Computed values

Pt₄Al in No. 87 was studied in HSE06, where its average DOS within approximately ±0.4 eV of the Fermi level equals 0.686 states/eV per atom and its largest normal-mode wavenumber at the simulation cell's Brillouin-zone center equals 227.3 cm-1.
YScCu2Ga2 in P-3m1 (at 9 GPa) was studied in r2SCAN, where its mean atomic volume equals 16.4 Å³/atom.
LaYSc₂Au₄Ga₄ in No. 12 was studied in vdW-DF2, where its calculated energy gap equals 0.00 eV.
Ta₅Pt in No. 12 ((100) plane strained biaxially by +0.75%) was studied in AM05, where its average DOS within approximately ±0.2 eV of the Fermi level equals 0.681 states/eV per atom.
Within r2SCAN, AgCuZn₂ in No. 194 is found to have a mean atomic volume of 14.9 Å³/atom.
Within PBEsol, Cu₂CdSiSe₄ in No. 31 (applied [100]–[001] shear of +4.5%) is found to have a calculated smallest valence-to-conduction band gap at the same k-point of 0.353 eV.
ordered Sn₀.₁Si₀.₅Ge₀.₄ in No. 44 was studied in PET-OMAD-S (machine-learned potential), where its mean atomic volume equals 22.2 Å³/atom.
Ti₆AuTe₂ in No. 189 was studied in HSE06, where its calculated energy gap equals 0.00 eV.
Sn₃C₅ in No. 215 was studied in r2SCAN, where its average DOS within approximately ±0.4 eV of the Fermi level equals 0.210 states/eV per atom, its G_Hill equals 101.0 GPa, its E_Hill equals 252.2 GPa, its largest normal-mode wavenumber at the simulation cell's Brillouin-zone center equals 671.7 cm-1, its mixing enthalpy (reference states: C and Sn, both in space group Fd3̄m) equals 1156 meV per atom and its isotropic Poisson ratio (VRH) equals 0.249.
MgLi₂SiSe₄ in No. 31 was studied in PBEsol, where its calculated smallest valence-to-conduction band gap at the same k-point equals 2.409 eV.
Within EAM (force field), NiAu3 in I4/mmm is found to have a ΔE relative to P4/mmm of -0.84 meV per atom.
Within rVV10, HfPt2Se3Te3 in P3m1 is found to have an elastic constant C33 of 41.19 GPa, an elastic constant C44 of 20.63 GPa and an isotropic Poisson ratio (VRH) of 0.254.
Within PET-MAD-S 1.6 (machine-learned potential), Bi2PbSnO6 in R-3 (remark: without LO-TO splitting) is found to have an ω_max(Γ) of 605 cm-1.
Experiment gives BaSiN2 (Cmce) a band gap of 4.1 eV (powder, diffuse reflectance). Within RS-DDH, BaSiN₂ in No. 122 is found to have a calculated energy gap of 3.50 eV.
Within PBEsol, SrCu₃Zn₂ in No. 191 (at the lattice parameters of SrRh₃Zn₂) is found to have a calculated energy gap of 0.00 eV.
LaAuCu2 in R3m was studied in AM05, where its average DOS within approximately ±0.2 eV of the Fermi level equals 0.630 states/eV per atom and its ⟨vF⟩ equals 4.375 10⁵ m/s.